Calculated properties

* BaPdGe$_3$ (No. 107): DFT-LDA mean atomic volume 20.6 Å3/atom
* IrBiS (P213): r2SCAN+D3(BJ) mean atomic volume 19.4 Å3/atom
* zincite (ZnO), (10-10) plane strained biaxially by -2.25%: PET-MAD-S 1.6 (machine-learned potential) mean atomic volume 11.6 Å3/atom; vs measured: unstrained ZnO (P63mc): volume 11.90 Å³/atom (293 K, diffraction)
* SrB$_2$Te$_4$ (No. 66): GGA-PBEsol mean atomic volume 27.4 Å3/atom
* HfTa$_2$N (No. 129), pressurized to 2 GPa: PET-OMat-S (machine-learned potential) mean atomic volume 15.1 Å3/atom
* MgCr$_2$SnO$_6$ (No. 146): r2SCAN+rVV10 mean atomic volume 10.3 Å3/atom
* Ba$_2$CuPtGe$_6$ (No. 38): DFT-LDA mean atomic volume 20.4 Å3/atom
* HfTi$_2$Pt$_4$As$_4$ (No. 121): GGA-PBEsol mean atomic volume 19.2 Å3/atom
* ZrSn$_2$S$_3$Se$_3$ (No. 156): rVV10 mean atomic volume 25.1 Å3/atom
* CdZn3Te4 (P-43m): rev-vdW-DF2 mean atomic volume 31.2 Å3/atom
* ordered Sn$_{0.125}$Si$_{0.875}$ (No. 121): GFN1-xTB (tight binding) mean atomic volume 22.9 Å3/atom
* ordered Si$_{0.5}$Sn$_{0.5}$ (No. 187), pressurized to 0.5 GPa: r²SCAN mean atomic volume 26.9 Å3/atom